- Mn5Fe2Ni3 (P4/mmm): WC mean density of states in a window of roughly ±0.2 eV centred on EF 0.891 states/eV per atom, electron spin polarization in an energy window around EF 18.37 %, maximum atom-resolved spin moment 3.501 μ_B
- intermetallic UMn2 (Fd-3m, No. 227): DFT (PBEsol) (remark: doubtful) formation energy 0.0 eV/atom
- Ge5SSe5Te4 (P3m1, No. 156): HSE06+D3(BJ) calculated band gap Eg 0.0 eV
- Hf3TiBi2As2 (hafnium titanium bismuth arsenide) (P-3m1, No. 164), P-3m1 order with 50% unlike pairs: r²SCAN+SOC mean density of states in a window of roughly ±0.4 eV centred on EF 0.345 states/eV per atom
- ZnAg2SiSe2Te2 (C2, No. 5), +2% uniaxial strain along [100], other dimensions held: r2SCAN meta-GGA effective mass of electrons 0.11 m0
- BaZrHf2O7 (C2): DFT (PBEsol) (remark: doubtful) effective mass of electrons 0.89 m0
- In2PbMo2O8 (indium lead molybdenum oxide) (R-3m, No. 166): AM05 (remark: doubtful: it includes the strain energy of another functional's geometry) formation energy -1.6 eV/atom
- SrCaTe4 (strontium calcium telluride) (P4/nbm, No. 125): HSE06 hybrid DFT calculated Eg^dir 1.704 eV, optical transition energy (median) 4.589 eV
- Rh2O3(II)-type In2O3, +2.4% shear strain between [001] and [010]: DFT-LDA effective mass of electrons 0.14 m0; vs observed: unstrained In2O3 (cubic, Ia-3): electron mass 0.3 m_e
- Pb4Ge7C5 (Pm, No. 6), at 10 GPa: r²SCAN-L mean density of states in a window of roughly ±0.4 eV centred on EF 0.268 states/eV per atom
- Hf12Te3S (P1, No. 1), +3.6% biaxial strain in the (001) plane: rev-vdW-DF2 calculated band gap Eg 0.0 eV
- Li2ThAs2 (lithium thorium arsenide) (P-3m1, No. 164): HSE06 hybrid DFT volume per atom 22 Å³ per atom
- intermetallic VAu2 (Cmcm, No. 63), +1.2% biaxial strain in the (010) plane: r2SCAN meta-GGA (remark: doubtful) E_strained − E_unstrained 4.293 meV/atom, direction-averaged in-plane stress σip (positive for tension) 3.256 GPa
- intermetallic Ni3In (P63/mmc, No. 194): RPA@PBEsol (remark: doubtful: it includes the strain energy of another functional's geometry) formation energy -0.1 eV/atom; vs observed: formation enthalpy -47.1 kJ/mol, or -0.122 eV per atom (at 298 K)
- beta-V2O5, +1% biaxial strain in the (001) plane: HSE06+D3(BJ) calculated Eg^dir 3.138 eV; vs observed: unstrained V2O5 (Pmmn): smallest direct gap 2.3 eV (powder, diffuse reflectance)
- PbIn2Cl2Br2 (C2/m, No. 12), -1.2% biaxial strain in the (001) plane: rVV10 effective mass of electrons 0.52 m0
- intermetallic MoCo2Pt (I4/mmm, No. 139), at 7.5 GPa: DFT-LDA magnetization M 0.0 μB/atom
- intermetallic CuAl (Cmcm, No. 63): N12 formation energy -0.2 eV/atom; vs observed: CuAl (C2/m): formation enthalpy -9.8 kcal/mol (298 K)
- MnHfF6 (manganese hafnium fluoride) (Fm-3m, No. 225), spins parallel: DFT (PBEsol) calculated band gap Eg 2.6 eV
- CaCu2O3 (calcium copper oxide) (Pmmn, No. 59), +3% uniaxial strain along [100]: DFT (PBEsol) mean density of states in a window of roughly ±0.4 eV centred on EF 0.290 states/eV per atom, E_strained − E_unstrained 4.916 meV/atom, applied uniaxial stress (σ > 0 for tension) 4.285 GPa
- TiInAuCu2Se4 (P-42m, No. 111): HSE06 hybrid DFT effective mass of electrons 0.94 m0
- C10H6Se2 (P-1), at 0.5 GPa: HSE06+D3 volume per atom 12 Å³ per atom; vs observed: C10H6Se2 (P-1) at ambient pressure: volume 12.25 Å³/atom (298 K, diffraction)
- VSCl (C2/m, No. 12), -1.6% uniaxial strain along [010]: r²SCAN+D3(BJ) volume per atom 18 Å³ per atom
- Ag3Ca3SbP2 (P-6, No. 174): PET-MAD-S 1.6 (machine-learned potential) K0 62 GPa
- Hg4CdZnS2Se4 (Cm, No. 8): r2SCAN meta-GGA volume per atom 27 Å³ per atom
- CuAu-ordered Ga2PAs (P-4m2): GFN1-xTB (tight binding) volume per atom 23 Å³ per atom
- RbAuCl4 (rubidium gold chloride) (C2/c, No. 15): MACE-MPA-0 (machine-learned potential) volume per atom 33 Å³ per atom; vs observed: volume 29.33 Å³/atom (diffraction)
- intermetallic Au5Ag (P-62m, No. 189): PET-OMat-S (machine-learned potential) K0 127 GPa
- intermetallic TiMoCo3Al3 (P-4m2, No. 115): TM (remark: doubtful: it includes the strain energy of another functional's geometry) formation energy -0.3 eV/atom
- intermetallic WCo (Pmma, No. 51): BLYP mean density of states in a window of roughly ±0.2 eV centred on EF 0.931 states/eV per atom, average Fermi velocity 3.733 10⁵ m/s
- Mg2Pb2SSe3 (P4mm, No. 99), at 1.5 GPa: GLLB-SC direction-averaged hole mass mh (harmonic mean) 0.292 m0
- TiSiC2 (P63mc), +2.4% shear strain between [0001] and [11-20]: DFT (PBEsol) lowest Γ-point phonon frequency excluding acoustic modes (imaginary reported as negative) 101.8 cm^-1